| Crystal | Symmetry | Case | Theory | Remark | Result | expt. |
|---|---|---|---|---|---|---|
| monoclinic KSbSe$_2$ | P2/c | -1.5% biaxial strain in the (100) plane | PBE | without LO-TO splitting | highest Γ-point phonon frequency 212 cm-1 | - |
| B1 CsF | - | +3% biaxial strain in the (001) plane | PBEsol | - | energy relative to the unstrained structure 6.773 meV/atom; mean biaxial stress (tension positive) 1.292 GPa | - |
| SnZrSi2O8 | Amm2 | at 1.5 GPa | PBE | - | cell volume per atom 11.4 Å^3/atom | - |
| VReS₃Te | No. 156 | in the unit cell of WReS₃Te | PBE+D3(BJ) | - | theoretical energy band gap 0.00 eV | - |
| rhombohedral ordered CdS$_{0.5}$Se$_{0.5}$ | R3m | R3m order with 12% unlike pairs | SevenNet-l3i5 (machine-learned potential) | - | energy per atom referenced to the R3m-ordered phase with 25% unlike pairs 0.246 meV/atom | - |
| BaPb2S3 | P-3m1 | - | PBEsol | - | electron band mass 0.23 m0 | - |
| trigonal YScAlN$_3$ | P3m1 | +1.6% uniaxial strain along [1-100] | PBE | - | average Poisson strain -0.409 % | - |
| rhombohedral MnSiO$_3$ | R$\bar{3}$ | - | r2SCAN | doubtful | electron band mass 5.27 m0 | - |
| tetragonal ordered Cd$_{0.5}$Zn$_{0.5}$S | P$\bar{4}$m2 | -3% biaxial strain in the (001) plane | PBE | - | energy relative to the unstrained structure 9.237 meV/atom; mean biaxial stress (tension positive) -2.086 GPa | - |
| trigonal ordered Si$_{0.5}$Sn$_{0.5}$ | P3m1 | - | PBE | without LO-TO splitting | highest Γ-point phonon frequency 435 cm-1 | - |
| magnesiochromite (MgCr$_2$O$_4$) | - | -0.8% uniaxial strain along [111] | PBEsol | not the ground state | cell volume per atom 10.3 Å^3/atom | unstrained MgCr2O4 (Fd-3m): volume 10.33 Å³/atom (diffraction) |
| trigonal HgZnSeTe | P3m1 | on the lattice of CdZnSeTe | WC | - | wavenumber of the lowest-lying optical phonon at the Brillouin zone centre (negative if imaginary) 23.82 cm-1 | - |